Computed values

Rb2KInBr4 in P2/m, no. 10 by r²SCAN0+SOC => volume per atom 38.8 Å^3/atom
ScGaAlN3 in Imm2, no. 44 by DFT (PBEsol) => bulk modulus B0 228 GPa
Sn2S3Se in Ima2, -3% biaxial strain in the (001) plane by PET-MAD-S 1.6 (machine-learned potential) => average κL at 300 K 5.747 W/(m K), isotropic average of the lattice thermal conductivity tensor at 300 K in the absence of isotopic disorder 5.865 W/(m K)
Sn3Si3N8 in R-3m, no. 166 by HISS+SOC => lowest Γ-point phonon frequency excluding acoustic modes (imaginary reported as negative) 180.9 cm^-1
stannite Cu2CdSiTe4, uniaxial [100] strain of -1% by DFT (r2SCAN) => volume per atom 27.9 Å^3/atom
GaAl2P2N in Imm2, no. 44 by DD-RSH-CAM => calculated direct band gap 1.587 eV
CoCuIn3 in P3m1, no. 156, (11-20) in-plane biaxial strain of +2% by DFT-LDA => DOS within ~0.2 eV of EF 0.395 states/eV per atom
SrCaCu2As2 in P-3m1, no. 164 by DFT (r2SCAN) => elastic stiffness constant C44 39.29 GPa, Poisson's ratio (Voigt–Reuss–Hill average) 0.213, vL (polycrystal) 4.963 km/s, vt (polycrystal) 2.996 km/s, elastic Debye temperature θD 357.3 K
Mg3ZnSi2O8 in R-3m, no. 166 by SevenNet-l3i5 (machine-learned potential) => isotropic shear modulus μ (Hill approximation) 96.79 GPa, Young's modulus (Voigt–Reuss–Hill average) 242.8 GPa, elastic stiffness constant C11 299.3 GPa, elastic stiffness constant C12 107.5 GPa, elastic stiffness constant C13 90.70 GPa, elastic stiffness constant C33 307.6 GPa
SnGeSi6 in Pmm2 by DFT (PBEsol) => calculated VBM–CBM gap 0.16 eV
pyrite-type SiN2, +2% [111] uniaxial strain, lateral dimensions fixed by DFT (PBEsol) => static dielectric constant ε0 11.5
chalcopyrite BeSiAs2 by PET-OMAD-S (machine-learned potential) => ΔHf -0.20 eV atom⁻¹
LaLuCu2O2Se2 in P4mm, no. 99 by DFT (PBEsol) (remark: without LO-TO splitting) => highest Γ-point phonon frequency 489 cm^-1
MgGeTe2 in P6_3mc, no. 186 by DFT-LDA => elastic stiffness constant C13 22.44 GPa, elastic stiffness constant C33 82.22 GPa, elastic stiffness constant C44 4.85 GPa, Poisson's ratio (Voigt–Reuss–Hill average) 0.389
V3Mo3Sb2 in R32, no. 155 by TM => ΔHf -0.25 eV atom⁻¹
Ti4RhPd in P4/mmm, no. 123, (001) in-plane biaxial strain of -1% by hybrid DFT (HSE06) => calculated VBM–CBM gap 0.00 eV
Na2In2S3Se in C2, no. 5, in the Ag2In2S3Se lattice by DFT (PBEsol) => lowest Γ-point phonon frequency excluding acoustic modes (imaginary reported as negative) 20.98 cm^-1
Ca2Al3InO8 in Pm, no. 6 by DFT (PBEsol) (remark: doubtful) => hole effective mass (harmonic mean over directions) 1.397 m₀
SrMgSbH in P3m1, no. 156 by DFT (PBEsol) => average electron effective mass 0.26 m₀
delafossite PdCoO2 in R-3m, no. 166, uniaxial [0001] strain of +1.5% by DFT (PBEsol) => intrinsic resistivity at 300 K 4.6 μΩ-cm; vs measured: unstrained PdCoO2 (delafossite, R-3m): resistivity 2.6 μΩ cm (in the basal plane, 300 K, transport)
Ta3W3Li4 in Amm2, no. 38 by MACE-MPA-0 (machine-learned potential) (remark: doubtful: it relaxed to a cell whose proportions differ from the given one's by over 8%) => volume per atom 16.5 Å^3/atom
Cd2Hg3STe4 in R3m by DFT (PBEsol) => calculated VBM–CBM gap 0.00 eV
RbAlTe2 in I4/mcm, no. 140 by DFT (PBEsol) => lowest Γ-point phonon frequency excluding acoustic modes (imaginary reported as negative) 53.92 cm^-1, average κL at 300 K 1.569 W/(m K), lattice thermal conductivity perpendicular to the c axis at 300 K 0.801 W/(m K), lattice thermal conductivity in the c direction at 300 K 3.104 W/(m K), isotropic average of the lattice thermal conductivity tensor at 300 K in the absence of isotopic disorder 1.583 W/(m K)
Rh2PtCu3 in Amm2 by SOGGA11 => DOS within ~0.2 eV of EF 1.274 states/eV per atom